| Compound | Space group | Theory | Result | measured |
|---|---|---|---|---|
| GdScS$_{2}$I$_{2}$ | Pmm2 | r²SCAN+rVV10 | E$_{hull}$ 36 meV/atom; energy of cohesion 4.86 eV/atom; density 4.46 g/cm^3; formation energy with SOC -1.922 eV/atom | - |
| intermetallic Sc$_{5}$Pt$_{4}$Cu | P4/mmm | r²SCAN | rigidity modulus 46.1 GPa; Young's modulus of elasticity 124 GPa; lateral contraction ratio ν 0.35; density 10.1 g/cm^3; bulk modulus (K) 137 GPa; Ranganathan–Ostoja-Starzewski anisotropy index 0.22 | - |
| OsC$_{3}$O$_{3}$I$_{2}$ | C2/m | r²SCAN+rVV10 shifted to the HSE06 gap | direct absorption onset at α = 1 μm⁻¹ 3.01 eV; calculated blueshift of the absorption onset from the bandgap 0.05 eV; direct absorption onset at α = 10 μm⁻¹ 4.01 eV; direct contribution to the absorption coefficient at 589 nm 0.00 per μm; ideal solar cell efficiency for a 0.5 μm thick absorber with direct absorption only 4.3 % | - |
| C$_{4}$H$_{2}$O$_{4}$N$_{2}$ | P2$_{1}$/c | r²SCAN+rVV10 | N 2p orbital occupancy per atom 3.7; N 2p-band center vs. VBM (occupied states) -5.74 eV | - |
| intermetallic Mg$_{3}$RuRh$_{2}$Ga$_{3}$ | P-62m | r²SCAN | bare Drude plasma energy 4.60 eV; minimum unscreened plasma energy over polarizations 3.87 eV; lowest bulk plasmon energy 16.59 eV; quasi-static Q$_{LSPR}$ (−ε$_{1}$/ε$_{2}$) at 633 nm 0.22; solar absorptance of an opaque sample 37 %; light transmittance τ$_{v}$ of a 10 nm layer 27 % | - |
| intermetallic Ca$_{4}$CuAu$_{3}$ | Pmm2 | r²SCAN | ħω_p 4.48 eV; root-mean-square Fermi velocity 5.69 ×10⁵ m/s; ρλ 15.8 ×10⁻¹⁶ Ω m²; ħω_p,min 3.76 eV; maximum Drude plasma frequency 5.47 eV; ρλ product along the best axis 11.1 ×10⁻¹⁶ Ω m² | - |
| CoMnIO$_{6}$ | P-31c | r²SCAN+U | calculated lowest direct bandgap 2.46 eV; calculated band gap including spin-orbit coupling 2.41 eV | - |
| Bi5Se5S2 | C2/m | r²SCAN+rVV10 | N(E$_{F}$) including spin-orbit coupling 0.26 per eV per atom | - |
| BaCu$_{6}$Te$_{6}$S | P2 | r²SCAN | V/N 23.8 A^3/atom | - |
| ZrCuSiAs | P4/nmm | r²SCAN | mean Bader charge on zirconium atoms 1.59 e; mean Bader charge on copper atoms 0.12 e; mean Bader charge on silicon atoms -0.63 e; mean Bader charge on arsenic atoms -1.09 e | - |
| Mn2Ti3Sb(PO4)6 | R3 | r²SCAN+U | calculated energy gap 1.03 eV | - |
| Ba3Mg7Ag4 | C2/m | r²SCAN | ⟨V$_{Bader}$⟩(Ba) 30.0 Å3; ⟨V$_{Bader}$⟩(Mg) 15.6 Å3; ⟨V$_{Bader}$⟩(Ag) 46.3 Å3 | - |
| cesium potassium silver fluoride Cs$_{4}$KAg$_{3}$F$_{12}$ | I4/mmm | r²SCAN | total magnetic moment per atom 0.00 μ_B/atom | - |
| K2NbBr6 | P21/c | r²SCAN+rVV10 | V/N 31.3 A^3/atom | - |
| iron thorium chloride FeThCl$_{6}$ | C2/c | r²SCAN+U+rVV10 | minimum Fe–Cl interatomic distance 2.49 Å; minimum Th–Cl interatomic distance 2.68 Å | - |
| thallium titanium chloride Tl$_{3}$TiCl$_{6}$ | P2$_{1}$/c | r²SCAN+U+rVV10 | electron effective mass 7.30 m_e | - |
| DyMg | Pm-3m | r²SCAN | Dy 5d orbital occupancy per atom 2.5; occupied Dy 5d band center relative to the Fermi level -1.12 eV | - |
| CrH$_{2}$P$_{3}$O$_{10}$ | P2$_{1}$/c | r²SCAN+U | stiffness coefficient c$_{11}$ 86.0 GPa; stiffness coefficient c$_{12}$ 26.1 GPa; stiffness coefficient c$_{13}$ 9.1 GPa; stiffness coefficient c$_{22}$ 97.5 GPa; stiffness coefficient c$_{23}$ 17.1 GPa; stiffness coefficient c$_{33}$ 74.7 GPa | - |
| magnesium chromium tantalum nitride Mg$_{3}$CrTa$_{3}$N$_{8}$ | R-3m | r²SCAN | V/N 10.8 A^3/atom | - |
| lithium calcium bromide Li$_{6}$CaBr$_{8}$ | Fm-3m | r²SCAN | splitting of the top two valence bands 0.00 eV | - |
| Ba2ZnIn3Al4 | P-4m2 | r²SCAN | Ba 5p orbital occupancy per atom 5.9; occupied Ba 5p band center relative to the Fermi level -13.71 eV; Zn 3d orbital occupancy per atom 10; occupied Zn 3d band center relative to the Fermi level -7.29 eV; In 5s orbital occupancy per atom 1.1; occupied In 5s band center relative to the Fermi level -6.06 eV | - |
| potassium promethium bismuth selenide K$_{3}$PmBi$_{2}$Se$_{6}$ | C2/m | r²SCAN+rVV10 | K 3p orbital occupancy per atom 6.0; K 3p-band center vs. VBM (occupied states) -13.15 eV; Pm 5d orbital occupancy per atom 1.8; Bi 6s orbital occupancy per atom 2.0; Bi 6s-band center vs. VBM (occupied states) -9.69 eV; Bi 6p orbital occupancy per atom 2.2 | - |
| Mg3Cu5 | Cmmm | r²SCAN | mean Bader charge on magnesium atoms 1.56 e; mean Bader charge on copper atoms -0.93 e | - |
| bismuth magnesium hafnium oxide BiMg$_{2}$HfO$_{6}$ | R3 | r²SCAN | rigidity modulus 77.8 GPa; Young's modulus of elasticity 197 GPa; lateral contraction ratio ν 0.27; density 7.39 g/cm^3; bulk modulus (K) 138 GPa; Ranganathan–Ostoja-Starzewski anisotropy index 0.08 | - |
| KFe3(HPO4)2(H2PO4)F2 | C2/c | HSE06 | largest sphere-integrated Fe moment magnitude 3.46 μB | - |
| MgCrPuO6 | P21/c | HSE06 | calculated energy gap 2.51 eV | - |
| calcium manganese ruthenium oxide CaMnRuO$_{6}$ | P312 | r²SCAN+U | saturation magnetization 0.11 T; degree of spin polarisation at the Fermi energy -100 % | - |
| lanthanum ruthenium palladium nitride La$_{2}$RuPdN | P4/mmm | r²SCAN | bare Drude plasma energy 4.41 eV; minimum unscreened plasma energy over polarizations 3.41 eV; lowest bulk plasmon energy 11.66 eV; quasi-static Q$_{LSPR}$ (−ε$_{1}$/ε$_{2}$) at 633 nm 0.24; solar absorptance of an opaque sample 45 %; light transmittance τ$_{v}$ of a 10 nm layer 31 % | - |
| intermetallic BaSn | I4$_{1}$/amd | r²SCAN | ⟨V$_{Bader}$⟩(Ba) 33.0 Å3; ⟨V$_{Bader}$⟩(Sn) 47.5 Å3 | - |
| magnesium sulfide MgS | P6$_{3}$mc | r²SCAN | incompressibility 60 GPa | MgS (Fm-3m): bulk modulus = 78.9 GPa (powder, high-pressure equation of state) |
| intermetallic Mg$_{2}$Ag$_{5}$Zn$_{2}$ | P-6m2 | r²SCAN | mean Bader charge on magnesium atoms 1.58 e; mean Bader charge on silver atoms -0.64 e; mean Bader charge on zinc atoms 0.01 e | - |
| manganese aluminum germanide MnAl$_{2}$Ge | Cmcm | r²SCAN | ⟨V$_{Bader}$⟩(Mn) 17.2 Å3; ⟨V$_{Bader}$⟩(Al) 10.7 Å3; ⟨V$_{Bader}$⟩(Ge) 21.1 Å3 | - |